Calculated properties

Formula	Space group	System	Functional	Remark	Result	experiment
hcp metallic lithium	-	+1.5% uniaxial strain along [0001]	revPBE+D3(BJ)	-	cell volume per atom 17.4 A^3/atom	unstrained Li (P63/mmc): volume = 21.34 Å³/atom (78 K, diffraction)
cubic strontium chloride	-	-1.5% uniaxial strain along [111]	PBE+D3	-	theoretical smallest direct gap 5.508 eV	unstrained SrCl2 (Fm-3m): band gap = 7.5 eV (Cl K and L2)
WMoC	P3m1	on the lattice of HfMoC	r²SCAN	without LO-TO splitting	top zone-centre optical mode 526 1/cm	-
Hf2ZrC2N	I4mm	-	PBEsol	-	C33 570.8 GPa; C44 180.8 GPa; Poisson's ratio ν_H in the Hill approximation 0.196; polycrystalline longitudinal elastic wave velocity v_l 6.882 km s⁻¹; v_t (polycrystal) 4.233 km s⁻¹; θ_D from elastic constants 605.8 K	-
ordered BaTe0.5Se0.5	P4/mmm	-	PET-OMAD-S (machine-learned potential)	-	B_0 34 GPa	-
iron	Fm-3m	-	PBEsol	doubtful	cell volume per atom 9.8 A^3/atom	Fe (Im-3m): volume = 11.78 Å³/atom (diffraction)
SrCAs2	R-3m	-	PBEsol	-	lowest zone-center optical phonon frequency (negative if imaginary) 72.23 1/cm	-
hexagonal zinc(II) selenide	-	-	PBEsol	-	cell volume per atom 22.4 A^3/atom	volume = 22.39 Å³/atom (diffraction)
B1 scandium arsenide	-	-2% biaxial strain in the (001) plane	r²SCAN	-	ρ_0 × λ (∥ c) 51.19 10⁻¹⁶ Ω m²; strain energy per atom 12.41 meV per atom; mean biaxial stress (tension positive) -5.120 GPa	-
K4HI3	Pm-3m	-	AM05	-	B_0 11 GPa	-
wurtzite BP	P63mc	-	PBEsol	-	hole conductivity effective mass (directional harmonic mean) 0.363 m_0; shear modulus (VRH average) 163.7 GPa; isotropic Young's modulus in the Voigt–Reuss–Hill (VRH) scheme 371.7 GPa; C11 412.6 GPa; C12 63.31 GPa	BP (F-43m): shear modulus = 136 GPa, Young's modulus = 362 GPa (polycrystal, nanoindentation)
BaPbF4	P4/mmm	-	LDA	-	theoretical band gap E_g 3.72 eV	-
LiCu2Ge	Fm-3m	-	AM05	-	cell volume per atom 12.4 A^3/atom	volume = 12.78 Å³/atom (diffraction)
CsBr	Pm-3m	on the lattice of CsCl	PBEsol	-	shear modulus (VRH average) 15.60 GPa; isotropic Young's modulus in the Voigt–Reuss–Hill (VRH) scheme 39.78 GPa; C11 45.95 GPa; C12 21.19 GPa; C44 18.21 GPa	CsBr (Pm-3m): C11 = 34.4 GPa (at 4.2 K, on a single crystal), C12 = 10.3 GPa (at 4.2 K, on a single crystal); unstrained CsBr (cubic, Pm-3m): shear modulus = 8.8 GPa (293 K, polycrystal average from single-crystal data), Young's modulus = 23 GPa (polycrystal, 293 K)
Ga4P3As	P-4m2	-	GFN1-xTB (tight binding)	-	cell volume per atom 22.9 A^3/atom	-
HfZrW2N4	I-4m2	-	PET-MAD-S 1.6 (machine-learned potential)	-	cell volume per atom 10.9 A^3/atom	-